Calculated properties

compound, symmetry, system, measured, theory, remark, result
Rb2AgInBr6, Fm-3m, -, -, TPSS, -, atomic volume 34 A^3/atom
Ba2MnFeO6, P4/mmm, -, -, GGA-PBE, doubtful: it includes the strain energy of another functional's geometry, formation energy from the elements -2.1 eV per atom
ZrTiS4, R-3m, -, -, r²SCAN, -, formation energy from the elements -1.3 eV per atom
MnFePtNi, Pmm2, -1.5% biaxial strain in the (001) plane, -, GGA-PBE, -, atomic volume 13 A^3/atom
YGa2AlO6, R3, -, -, GGA-PBE, -, calculated band-gap energy 3.3 eV
TaZn2, Fd-3m, "+1% uniaxial strain along [111], other dimensions held", -, GGA-PBEsol, -, DOS at the Fermi level 0.372 states/eV per atom; ΔE vs. the undeformed cell 1.353 meV/atom; uniaxial stress σ (positive in tension) 2.989 GPa
cubic sodium antimonide, -, -, -, PET-OMAD-S (machine-learned potential), -, polycrystalline shear modulus in the Voigt-Reuss-Hill approximation 10.86 GPa; Hill-averaged Young's modulus 27.89 GPa; elastic constant C11 25.06 GPa; elastic constant C12 19.78 GPa; elastic constant C44 24.94 GPa
Cu2GaInO4, P-3m1, -, -, GGA-PBEsol, -, polycrystalline shear modulus in the Voigt-Reuss-Hill approximation 43.62 GPa; Hill-averaged Young's modulus 119.0 GPa; elastic constant C11 188.2 GPa; elastic constant C12 86.24 GPa; elastic constant C13 110.8 GPa
stannite Cu2HgGeS4, I-42m, -2% biaxial strain in the (001) plane, -, GGA-PBEsol, -, ΔE vs. the undeformed cell 4.410 meV/atom; mean in-plane stress σ_∥ (positive = tensile) -1.770 GPa
HfW2TiO8, Pm, -2% uniaxial strain along [010], -, GGA-PBEsol, -, a-axis lattice constant 4.844 Å; b 2.860 Å; length of lattice vector c 9.695 Å; theoretical density 8.926 g/cc; avg. NN distance r_NN 1.967 Å; minimum distance from W to its nearest neighbors 1.943 Å
barium zirconium sulfide (BaZrS3), P63/mmc, -, "BaZrS3 (perovskite, Pnma): band gap = 1.73 eV (direct, UV-Vis and photoluminescence)", HSEsol, -, calculated direct band gap 0.606 eV
GaS, R3m, -, "GaS (hexagonal, P63/mmc): formation enthalpy = -209.2 kJ/mol (298 K)", PBE+D3(BJ), -, formation energy from the elements -0.7 eV per atom
YLu2AlN4, R3m, -, -, GGA-PBE, -, formation energy from the elements -1.5 eV per atom
K2AgCrF6, Fm-3m, -, -, PBE+U, -, atomic volume 16 A^3/atom
BaYCu2O5, P4/mmm, -, -, GGA-PBEsol, doubtful: it includes the strain energy of another functional's geometry, formation energy from the elements -1.9 eV per atom
HfFePdSi2, I-4m2, -, -, PET-OMat-S (machine-learned potential), -, formation energy from the elements -0.6 eV per atom
CdZn4S4Se, R3m, +6.75% shear strain between [1-100] and [0001], -, GGA-PBEsol, -, calculated band-gap energy 0.5 eV
Zn2NCl, P3m1, -, -, DFT-LDA, -, polycrystalline shear modulus in the Voigt-Reuss-Hill approximation 21.81 GPa; Hill-averaged Young's modulus 59.08 GPa; elastic constant C11 157.1 GPa; elastic constant C12 82.11 GPa; elastic constant C13 24.24 GPa
Sr3AsSb, Pm-3m, -, -, GGA-PBEsol, doubtful: the gap is so narrow that the bands may be crossed or inverted, calculated band-gap energy 0.1 eV
Ga5P4Sb, I-4, -, -, GGA-PBEsol, -, directionally averaged hole effective mass (harmonic mean) 0.177 m_0
Co3Ni2Si10, C2/m, +1.5% uniaxial strain along [010], -, GGA-PBE, -, maximum first-shell Ni–neighbour separation r_max 2.359 Å; avg. transverse strain ε_T -0.430 %
GeSi2N4, Pm, -1.5% biaxial strain in the (001) plane, -, GFN1-xTB (tight binding), -, directionally averaged hole effective mass (harmonic mean) 2.139 m_0; ΔE vs. the undeformed cell 4.595 meV/atom; mean in-plane stress σ_∥ (positive = tensile) -4.197 GPa
zinc blende boron phosphide, F-43m, -1% uniaxial strain along [110], "unstrained BP (zinc blende, F-43m): highest zone-centre phonon = 794 cm⁻¹ (300 K, Raman scattering)", GFN1-xTB (tight binding), without LO-TO splitting, ω_max(Γ) 794 cm⁻¹
HgZnSe2, P3m1, at 1 GPa, -, DFT-LDA, -, calculated band-gap energy 0.0 eV
Cu3As, Pm-3m, -, -, GGA-PBEsol, -, calculated band-gap energy 0.0 eV
HfMoS2Te2, P3m1, -0.8% biaxial strain in the (0001) plane, -, SCAN, -, average DOS within approximately ±0.2 eV of the Fermi level 0.363 states/eV per atom
cubic aluminum antimonide, -, -, volume = 28.86 Å³/atom (diffraction), PET-MAD-S 1.6 (machine-learned potential), -, atomic volume 30 A^3/atom
MgIn3, P4/mmm, started as P4/mmm, -, GGA-PBE, -, formation energy from the elements 0.0 eV per atom
Mg2TiGeO6, R3, -, -, MACE-MPA-0 (machine-learned potential), -, polycrystalline shear modulus in the Voigt-Reuss-Hill approximation 82.32 GPa; Hill-averaged Young's modulus 210.3 GPa; elastic constant C11 311.5 GPa; elastic constant C12 128.8 GPa; elastic constant C13 76.35 GPa; elastic constant C33 252.3 GPa
ZnC2Se2, Pc, on the lattice of CdC2Se2, -, GGA-PBEsol, doubtful, average DOS within approximately ±0.2 eV of the Fermi level 0.025 states/eV per atom
PdNi3Si4, Pm, +3% biaxial strain in the (001) plane, -, GFN1-xTB (tight binding), doubtful: it relaxed to a cell whose proportions differ from the given one's by over 8%, atomic volume 15 A^3/atom
InAl2BAs4, P3m1, -, -, GGA-PBE, -, average DOS within approximately ±0.2 eV of the Fermi level 0.055 states/eV per atom